| compound | symmetry | system | functional | remark | result | measured |
|---|---|---|---|---|---|---|
| PbZrO4 | I41/a | - | DD-RSH-CAM with spin-orbit coupling | - | calculated excess of the least direct gap over the band gap by DD-RSH-CAM 0.00 eV | - |
| Rh7Sc4Ge6 | Im-3m | - | r²SCAN | - | plasma energy in r2SCAN 2.89 eV; resistivity at 300 K of a square wire 8 nm wide in r2SCAN 64.9 μΩ cm; phonon-limited resistivity at 77 K by Ziman's formula in r2SCAN 5.95 μΩ cm; Drude lifetime of the electrons at 300 K in r2SCAN 13.8 fs; rise of the phonon-limited resistivity with temperature at 300 K in r2SCAN 0.368 % per K; ratio of the highest to the lowest resistivity by direction in r2SCAN 1.00 | - |
| CdClF | R-3m | - | r2SCAN+rVV10 | - | exfoliation energy 13.2 meV/Å² | - |
| double perovskite ScCa2SbO6 | - | - | r²SCAN | - | lattice thermal conductivity along a at 300 K by the Boltzmann equation in r2SCAN 6.70 W/(m K); lattice thermal conductivity along b at 300 K by the Boltzmann equation in r2SCAN 6.68 W/(m K); lattice thermal conductivity along c at 300 K by the Boltzmann equation in r2SCAN 7.21 W/(m K); free path beyond which half of the heat is carried at 300 K by the Boltzmann equation in r2SCAN 45.7 nm; mean lattice thermal conductivity with one isotope of each element at 300 K by the Boltzmann equation in r2SCAN 6.96 W/(m K); share of the heat-carrying phonons' scattering that is by four-phonon collisions at 300 K by the Boltzmann equation in r2SCAN 9.2 % | - |
| Lu2LiTe3 | Immm | - | r2SCAN+rVV10 | - | spin polarisation of the current, negative for the minority spin 0.00 %; root-mean-square Fermi velocity 6.31 10⁵ m/s; lowest plasma frequency of any direction 2.93 eV; resistivity times mean free path 26.1 10⁻¹⁶ Ω m²; resistivity times mean free path, along the best axis 21.5 10⁻¹⁶ Ω m²; resistivity times mean free path, along the worst axis 34.8 10⁻¹⁶ Ω m² | - |
| Sr2Mg(BO3)2 | C2/m | (001) surface | r2SCAN+rVV10 | - | ionization energy 4.18 eV | - |
| chalcopyrite magnesium silicon arsenide | I-42d | - | r²SCAN | - | lattice thermal conductivity along a at 300 K by the Boltzmann equation in r2SCAN 21.08 W/(m K); lattice thermal conductivity along b at 300 K by the Boltzmann equation in r2SCAN 21.08 W/(m K); lattice thermal conductivity along c at 300 K by the Boltzmann equation in r2SCAN 21.49 W/(m K); free path beyond which half of the heat is carried at 300 K by the Boltzmann equation in r2SCAN 231.9 nm; mean lattice thermal conductivity with one isotope of each element at 300 K by the Boltzmann equation in r2SCAN 21.46 W/(m K); share of the heat-carrying phonons' scattering that is by four-phonon collisions at 300 K by the Boltzmann equation in r2SCAN 10.0 % | - |
| Pd13B2 | P-1 | - | r²SCAN | - | mean ε2 of the transitions between bands from 800 to 2500 nm 41.5; mean absorption of a small sphere in water from 700 to 1350 nm 4.5 μm² per μm³; mean absorption of a small sphere in water from 400 to 700 nm 19.3 μm² per μm³ | - |
| NiCuSbS3 | P212121 | - | HSE06 | - | calculated band gap 1.42 eV | - |
| CrBa3N3 | P63/m | - | r2SCAN, at 300 K with vibrations | - | volume at 300 K with vibrations by r2SCAN 23.73 Å³ per atom | - |
| strontium pyroantimonate weberite | - | - | r2SCAN+U | - | density 5.87 g/cm³; energy above competing phases -52 meV/atom | - |
| PdLi | P-6m2 | - | r²SCAN | - | volume 13.7 Å³/atom | volume = 13.76 Å³/atom (diffraction) |
| ordered Sn0.25Ge0.75 | P-4m2 | - | Meep, on r2SCAN | - | contrast of the mask's dense lines 91.6 %; mask's difference in best focus between two pitches 15.3 nm | - |
| AlNb8C4 | C2/m | - | phonons alone in r2SCAN, at 300 K | - | mean free path of electrons at 300 K in r2SCAN 2.8 nm | - |
| ScFe4Al8 | I4/mmm | - | r²SCAN | - | volume 14.2 Å³/atom | - |
| MgRh2Ge2O8 | Imm2 | - | r2SCAN+U | - | energy of formation -1.72 eV/atom | - |
| Tl2TiS4 | Pbca | - | r²SCAN | - | calculated least direct gap 1.48 eV | - |
| Al3PrSrO7 | Cmm2 | - | r²SCAN | - | lattice thermal conductivity in its best direction at 300 K by the Boltzmann equation in r2SCAN 3.51 W/(m K) | - |
| V4Sr4O11 | C2/m | - | r²SCAN | - | net moment 0.00 μB/atom | - |
| Ga2MgSiN4 | I-42m | - | r²SCAN | - | lattice thermal conductivity in its best direction at 300 K by the Boltzmann equation in r2SCAN 89.00 W/(m K); rise in the lattice thermal conductivity in r2SCAN at 300 K with one isotope of each element 6.9 % | - |
| Zn3Ca5 | I4/mcm | - | r²SCAN | - | net moment 0.05 μB/atom | - |
| columbite-type nickel(II) metavanadate | Pbcn | - | r2SCAN+U | the magnetic order is undecided | net moment 0.22 μB/atom | - |
| MgSiAsP | I212121 | - | strained cells' levels (r2SCAN, without spin-orbit coupling) | - | holes' deformation potential 2.2 eV | - |
| cadmium metagermanate ilmenite | - | - | HSE06 | - | calculated least direct gap 3.34 eV; calculated band gap with spin-orbit coupling 3.19 eV | - |